When a 2D slab of Cd2AsPSe6 [R3] (1 layer) is calculated with HSE06@PBE (remark: doubtful), the electron affinity (EA) is 4.46 eV.
Experiment gives AlAs (zincblende, F-43m) an electron affinity of 3.5 eV (298 K). When the (10-10) WZ AlAs surface (6.9 Å film) is calculated with RPBE, the electron affinity (EA) is 3.68 eV.
In the lab, TiO2 (rutile, P42/mnm) shows an electron affinity of 4 eV (single crystal, vacuum-reduced n-type, derived using Au work function 4.9 eV, Au Schottky barrier height). We ran PBEsol on the (110) surface of rutile TiO2 [P42/mnm] (9.7 Å film) and found that its electron affinity (EA) is 6.04 eV.
We ran PBE on the (010) TiAg2BaSe4 surface [I222] (3.7 Å film) and found that its electron affinity (EA) is 4.15 eV.
When a 2D slab of ScSbSeTe2 [R3m] (1 layer) is calculated with rev-vdW-DF2 (remark: doubtful), the electron affinity (EA) is 4.95 eV.
When a 2D slab of ordered Sn0.5Ge0.5HfO3 is calculated with PBEsol (remark: doubtful), the electron affinity (EA) is 2.80 eV.
We ran PBEsol on the (010) surface of GeSiO4 [P21212] (4.7 Å film) and found that its electron affinity (EA) is 4.01 eV.
When the (010) GeZrO4 surface [Cmmm] (13.4 Å film) is calculated with HSE06@PBE, the electron affinity (EA) is 5.55 eV.
We ran LDA on a 2D slab of NbOI2 [C2] (2 layers) (remark: doubtful) and found that its electron affinity (EA) is 4.59 eV.
When the (11-20) KO3Br surface [R3m] (17.8 Å film) is calculated with r2SCAN+D3(BJ)-ATM, the electron affinity (EA) is 2.35 eV.
Measurements on SnO2 (rutile, P42/mnm) find an electron affinity of 4.5 eV (approximate, from conduction band minimum versus vacuum). We ran HSE06@PBE on the (0001) SnO2 surface [P3_221] (6.4 Å film) and found that its electron affinity (EA) is 6.48 eV.
We ran LDA on the (100) ordered InSe0.5S0.5 surface [Pmn2_1] (8.1 Å film) and found that its electron affinity (EA) is 4.85 eV.
We ran PBEsol on the (11-20) ordered ZnS0.25Se0.25Te0.5 surface [P3m1] (6.1 Å film) and found that its electron affinity (EA) is 3.45 eV.
We ran r2SCAN+D3(BJ) on a sheet of Bi3SbTe6 [Pm] (1 layer) and found that its electron affinity (EA) is 4.27 eV.
In the lab, GeS (Pnma) shows an electron affinity of 4.11 eV (photoemission ionisation energy minus band gap). When the (11-20) GeS surface [R3m] (16.9 Å film) is calculated with BLYP, the electron affinity (EA) is 3.67 eV.
When SnZnP2 (chalcopyrite, I-42d) is measured, the electron affinity is 4.25 eV. When the (110) chalcopyrite SnZnP2 surface [I-42d] (4.0 Å film) is calculated with vdW-DF-cx, the electron affinity (EA) is 4.18 eV.
When the (010) Al3PAs2 surface [Cc] (17.9 Å film) is calculated with PBE, the electron affinity (EA) is 4.58 eV.
Experimentally, the (110) surface of GaAs (F-43m) has an electron affinity of 4.07 eV (single crystal, (110) face, photoelectric threshold minus gap). When the (110) GaAs surface (18.3 Å film) is calculated with HSE06@PBE, the electron affinity (EA) is 4.05 eV.
In the lab, the (100) surface of Ga2O3 (C2/m) shows an electron affinity of 4 eV (single crystal, (100) face, photoemission spectroscopy). When the (100) surface of β-Ga2O3 [C2/m] (6.0 Å film) is calculated with PBEsol, the electron affinity (EA) is 4.86 eV.
Experimentally, the (110) surface of InSb (F-43m) has an electron affinity of 4.59 eV (single crystal, (110) face, photoelectric threshold minus gap). When the (110) InSb surface (9.4 Å film) is calculated with PBE, the electron affinity (EA) is 3.87 eV.
We ran HSEsol on a 2D slab of ordered SnS1.5Se0.5 [Pm] (2 layers) (remark: doubtful) and found that its electron affinity (EA) is 5.08 eV.
We ran rev-vdW-DF2 on a 2D slab of TiHf2S6 [C2/m] (1 layer) and found that its electron affinity (EA) is 5.75 eV.
We ran r2SCAN on the (110) Cs2SiF6 surface [Fm-3m] (6.3 Å film) and found that its electron affinity (EA) is 0.71 eV.
When the (11-20) Si3CGe2 surface [P3m1] (3.6 Å film) is calculated with PBEsol, the electron affinity (EA) is 4.41 eV.
When the (11-20) rhombohedral NbNaO3 surface [R3c] (5.5 Å film) is calculated with LDA, the electron affinity (EA) is 2.70 eV.
We ran r2SCAN on the (110) NbP surface [I4_1md] (8.2 Å film) and found that its electron affinity (EA) is 3.91 eV.
We ran HSE06 on the (010) ordered Sn0.5Ge0.5O2 surface [Cmmm] (10.0 Å film) and found that its electron affinity (EA) is 6.11 eV.
When the (100) ordered Ga0.2Al0.8Sb surface [Imm2] (4.4 Å film) is calculated with vdW-DF2, the electron affinity (EA) is 3.54 eV.
When the (11-20) CrLiPBr surface [P3m1] (7.0 Å film) is calculated with PBEsol, the electron affinity (EA) is 4.45 eV.
We ran r2SCAN on a slab model of the (11-20) surface of YKF4 (about 8 Å thick (on the ordered crystal's own axes), with Cs for the outermost K) and found that its electron affinity (EA) is 0.56 eV.
We ran LAK on the (11-20) AlGaNP surface [P3m1] (5.3 Å film) and found that its electron affinity (EA) is 4.13 eV.
We ran r2SCAN on the (11-20) surface of B2NP [R3m] (7.2 Å film) and found that its electron affinity (EA) is 4.67 eV.